crystal & symmetry & case & theory & calculated band gap [eV] & experiment \\
\hline
HfSiN$_2$O & P2$_1$ & - & LDA+U & 3.68 & - \\
Sb$_2$Te$_3$ & R-3m & biaxially strained by -4.5% in the (0001) plane & HSE & 0.00 & unstrained Sb2Te3 (rhombohedral tetradymite-type, R-3m): band gap = 0.24 eV (300 K, tunnelling spectroscopy) \\
HgP$_2$ & P4$_3$2$_1$2 & - & HSE06@PBE & 1.95 & - \\
β-InSe & P6$_3$/mmc & biaxially strained by +0.5% in the (0001) plane & r²SCAN+rVV10 & 0.67 & InSe (P63/mmc): band gap = 1.34 eV (as the energy of the lowest free exciton, at 17 K, by optical absorption, on a single crystal) \\